First-principles data

compound; symmetry; case; method; atomic volume [Å³/atom]; experiment
vacancy-ordered double perovskite Rb2TiCl6; -; -; MACE-MPA-0 (machine-learned potential); 30.2; volume = 27.13 Å³/atom (diffraction)
Na2AuP; Cmcm, no. 63; +0.5% uniaxial strain along [001]; PET-MAD-S 1.6 (machine-learned potential); 21.6; -